First-principles data

Crystal & Symmetry & System & Theory & Remark & Result & observed \\
\hline
TaNbP2 & Imm2 & - & rev-vdW-DF2 & without LO-TO splitting & top zone-centre optical mode 397 1/cm & - \\
Pb2SnSeTe2 & Imm2 & +0.8% biaxial strain in the (010) plane & PBEsol & - & E_strained − E_unstrained 1.482 meV atom⁻¹; mean in-plane stress σ∥ (positive = tensile) 0.924 GPa & - \\
GeSi3 & Cm, #8 & +1.5% uniaxial deformation along [100] & PBE & - & calculated band gap 0.46 eV & - \\
ScLuAl2O6 & Pmma, #51 & at a pressure of 2 GPa & PBE & - & electron effective mass 1.57 m_e & - \\
ZnHfH6 & R-3m, #166 & at a pressure of 20 GPa & PBEsol & - & atomic volume 5.7 A^3/atom & - \\
Bi2TiAlO6 & Amm2 & - & r2SCAN+rVV10 & - & magnetic moment per atom 0.07 μ_B/atom & - \\
CaGeBr5Cl & - & sheet & PBEsol & - & average nearest-neighbor distance 2.480 Å; thickness between the outermost atoms 3.009 Å; a-axis length 6.785 Å; b lattice parameter 6.855 Å; avg. NN distance at the Ca site (6 neighbors) 2.844 Å & - \\
CaAl2ZrO6 & R32, #155 & - & r2SCAN & - & ρ 4.755 g/cm3; average nearest-neighbor distance 1.933 Å; a-axis length 5.207 Å; unit-cell edge length c 12.55 Å; avg. NN distance at the Zr site (3 neighbors) 2.059 Å & - \\
Cd4PTe2Br & Pmm2, #25 & +0.8% uniaxial deformation along [100] & PW91 & - & electron effective mass 0.07 m_e & - \\
Nb4AlC3 MAX phase & - & - & PBEsol & - & formation energy from the elements -0.66 eV/atom & - \\
Ti2MnFe & P4/mmm, #123 & - & PBE & - & DOS within ~0.2 eV of EF 0.623 states/eV per atom; mean Fermi speed 3.903 10⁵ m/s; spin polarisation in the vicinity of the Fermi level -45.37 %; shear modulus (VRH average) 83.86 GPa; polycrystalline Young's modulus (Hill) 217.9 GPa; c11 339.4 GPa & - \\
Li8S3O & Pm-3m, #221 & - & RPBE & - & formation energy from the elements -1.33 eV/atom & - \\
In2Ga2AlN5 & I-4m2 & - & HSE06 & - & calculated band gap 1.99 eV & - \\
GeSiO4 & C2, #5 & - & PBE & - & calculated band gap 4.00 eV & - \\
TiVSi2 & Pmm2, #25 & (010) in-plane biaxial strain of +2.4% & r2SCAN & - & DOS within ~0.4 eV of EF 0.637 states/eV per atom; mean in-plane stress σ∥ (positive = tensile) 4.135 GPa & - \\
SnCoO2 & Pmmm, #47 & - & PBE & - & ρ 6.825 g/cm3; average nearest-neighbor distance 2.273 Å; a-axis length 3.278 Å; b lattice parameter 3.422 Å; unit-cell edge length c 4.547 Å; avg. NN distance at the Sn site (6 neighbors) 2.337 Å & - \\
GeSi2O6 & C222, #21 & +1% uniaxial deformation along [001] & PBEsol & - & E_strained − E_unstrained 0.332 meV atom⁻¹; uniaxial stress σ (positive in tension) 0.796 GPa & - \\
hieratite (K2SiF6) & - & +0.8% uniaxial deformation along [001] & BLYP & - & electron effective mass 0.55 m_e & - \\
beta-Si3N4 & P63/m & -1% biaxial strain in the (10-10) plane & GFN1-xTB (tight binding) & - & electron effective mass 1.24 m_e & Si3N4 (amorphous): electron mass = 0.5 m_e (film, approximate value) \\
Ca2N & R-3m, #166 & - & LDA & - & DOS within ~0.2 eV of EF 0.305 states/eV per atom; mean Fermi speed 4.543 10⁵ m/s & - \\
zeta′-Au5Sn & - & (10-10) in-plane biaxial strain of -0.8% & r2SCAN & - & atomic volume 18.4 A^3/atom & unstrained Au5Sn (R32): volume = 17.88 Å³/atom (diffraction) \\
CaH2O2 & - & sheet, -3% biaxial strain in its plane & HSE06@PBE & - & ionization potential 6.31 eV & - \\
Ge3Si7 & R3m, #160 & - & HSE06 & - & calculated direct band gap 1.838 eV & - \\
In3GaN4 & P3m1, #156 & (0001) in-plane biaxial strain of +0.5% & PBEsol & - & atomic volume 14.6 A^3/atom & - \\